First-principles data

formula & symmetry & case & expt. & method & remark & result \\
\hline
Ca2Nb2O7 & #4 & - & - & DFT-HSE06 & - & computed minimum direct band gap 4.60 eV \\
Zn3BeTe4 & #121 & - & - & DD-r2SCANH with spin-orbit coupling & - & E_g^dir − E_g (DD-r2SCANH) 0.08 eV \\
Hf12Pb5B6Bi4 & #189 & - & - & DFT-PBEsol & - & shear modulus G 22 GPa; tensile modulus 60 GPa \\
Zn4Be12Se15(100) slab & #217 & - & - & r2SCAN+rVV10 & - & γ_surf 0.98 J m⁻² \\
La2Y68Hf3Mo11O144 & #1 & - & - & DFT-r2SCAN & - & net magnetization 0.00 μB per atom \\
CsTi12B6O6N6 & P-62m & - & - & r2SCAN+rVV10 & - & net magnetization 0.00 μB per atom \\
Mg12Zn3GaSe16 & #160 & - & - & HSEsol & - & net magnetization 0.00 μB per atom \\
Li2Si4O9 & Ccc2 & - & - & DFT-HSE06 & - & computed bandgap 7.33 eV \\
Ca15Ge7Si2O32 & #1 & - & - & DFT-r2SCAN & - & formation enthalpy -2.83 eV per atom \\
Na2CuVO4 & #31 & - & - & DFT-r2SCAN & - & formation enthalpy -2.02 eV per atom \\
PtTi14As7Te14 & #148 & - & - & DFT-r2SCAN & - & bulk modulus B 55 GPa \\
Ba2YInO3 & #129 & - & - & DFT-r2SCAN & - & formation enthalpy -2.61 eV per atom \\
SrCu2SiO4 & #121 & - & - & DFT-HSE06 & - & computed minimum direct band gap 2.57 eV; computed E_gap with SO coupling 1.95 eV \\
SrY2Sc2Si2S & P4/nmm & - & - & DFT-r2SCAN & - & mass density 3.82 g/cm^3; energy above the lowest-energy combination of other phases 29 meV atom⁻¹; cohesive energy (E_coh) 4.94 eV per atom; DOS at the Fermi level 0.57 per eV per atom \\
MoSbAs22Te12Se24 & #6 & - & - & r2SCAN+rVV10 & - & mass density 5.60 g/cm^3; energy above the lowest-energy combination of other phases 23 meV atom⁻¹; cohesive energy (E_coh) 2.96 eV per atom; DOS at the Fermi level 0.00 per eV per atom \\
Ga4AlN5 & #36 & - & Al0.2Ga0.8N (alloy, P63mc): band gap = 3.81 eV (film, photoluminescence peak); Al0.2Ga0.8N (alloy, wurtzite, P63mc): band gap = 3.88 eV (film, 295 K, optical transmission) & DFT-HSE06 & - & computed minimum direct band gap 3.72 eV; computed E_gap with SO coupling 3.71 eV \\
Mg6B14O26(SO4) & #196 & - & - & DFT-r2SCAN & with most of the surface rearranged & weighted surface energy γ̄ (Wulff shape) 1.12 J m⁻²; particle flatness (Wulff model) 1; elongation of the equilibrium morphology 1; equilibrium morphology sphericity 0.97; formation energy of a 5 nm nanoparticle -2.541 eV per atom \\
FeTi2O6 & #136 & - & - & r2SCAN+U & - & volume per atom 10.4 Å3/atom \\
Ba5Tl3O & P4/nmm & - & - & DFT-r2SCAN & - & shear modulus G 15 GPa; tensile modulus 36 GPa \\
Sc2Nb3Si4 & #63 & - & - & DFT-r2SCAN & - & average vacancy-set energy 1.23 eV \\
BeGaAlO4 & #148 & - & - & DFT-r2SCAN & - & volume per atom 10.7 Å3/atom \\
Cu2SiS3 & #36 & - & - & r2SCAN+rVV10 & - & formation enthalpy -0.56 eV per atom \\
Mn15FeV4N20 & #83 & compare: mixture & - & RPBE against the same mixture relaxed again & - & RPBE formation energy with respect to the mixture of competing phases 66 meV atom⁻¹ \\
BiVO2F6 & Amm2 & - & - & r2SCAN+rVV10 & - & mass density 5.25 g/cm^3; energy above the lowest-energy combination of other phases 241 meV atom⁻¹; cohesive energy (E_coh) 4.09 eV per atom \\
GdFe15InSi15O48 & #1 & - & - & r2SCAN+U & - & formation enthalpy -2.49 eV per atom \\
TiBe2 & P6/mmm & - & - & DFT-r2SCAN & - & volume per atom 11.4 Å3/atom \\
CaV2O5 & Pmmn & - & - & DFT-r2SCAN & - & mass density 3.70 g/cm^3; energy above the lowest-energy combination of other phases -13 meV atom⁻¹; cohesive energy (E_coh) 6.12 eV per atom \\
CoNi & #166 & - & CoNi (Fm-3m): ordered moment = 1.8 μB (for Co, neutron diffraction), saturation moment per atom = 1.2 μB (extrapolated to 0 K and infinite field, magnetic induction) & DFT-r2SCAN & - & largest atomic magnetic moment 1.96 μB; μ_0M 1.41 T; unsigned degree of spin polarisation at E_F 77 %; energy of the lowest non-ferromagnetic order relative to the ferromagnetic state 24 meV per magnetic atom \\
Na6WN4 & P63mc & - & - & DFT-r2SCAN & - & mass density 3.89 g/cm^3; energy above the lowest-energy combination of other phases -42 meV atom⁻¹; cohesive energy (E_coh) 3.50 eV per atom \\
La3Pd3Pb2 & #193 & - & - & DFT-PBEsol & - & mass density 9.36 g/cm^3; energy above the lowest-energy combination of other phases 189 meV atom⁻¹; DOS at the Fermi level 0.74 per eV per atom \\
NaBa8Sr6Gd(O2)16 & #1 & - & - & DFT-HSE06 & - & computed bandgap 4.85 eV \\
Ti9Ta7N24 & #148 & - & - & DFT-r2SCAN & - & bulk modulus B 256 GPa \\